Q: What does PBEsol+D3(BJ) give for tetragonal carbon ditelluride (CTe2) (P42/mnm, tetragonal)?
A: The volume is 28.0 Å³ per atom.

Q: What does WC give for tetragonal Zr2PdCu (P4/mmm, tetragonal)?
A: The volume is 17.5 Å³ per atom.

Task: estimate the PET-OMat-S (machine-learned potential) result for cubic Na9PTe3 (Pm-3m, cubic).
Answer: volume 29.3 Å³ per atom

Q: What does DFT-PBEsol give for hexagonal Ba5As3 (P63/mcm, hexagonal) ((0001) in-plane biaxial strain of +4.5%)?
A: The volume is 37.8 Å³ per atom.

Task: estimate the r2SCAN+rVV10+SOC result for triclinic C16H11BrO (P1, triclinic).
Answer: volume 10.1 Å³ per atom

Task: estimate the SCAN result for K2PdF3Cl (Amm2).
Answer: volume 19.4 Å³ per atom

In the lab, GeBr4 (P21/c) shows a volume of 34.68 Å³/atom (93 K, diffraction).
Task: estimate the HSE06+D3 result for GeBr4 (C2/c).
Answer: volume 38.8 Å³ per atom

Task: estimate the PET-OMat-S (machine-learned potential) result for tetragonal FeSnAl (I4mm, tetragonal).
Answer: volume 16.0 Å³ per atom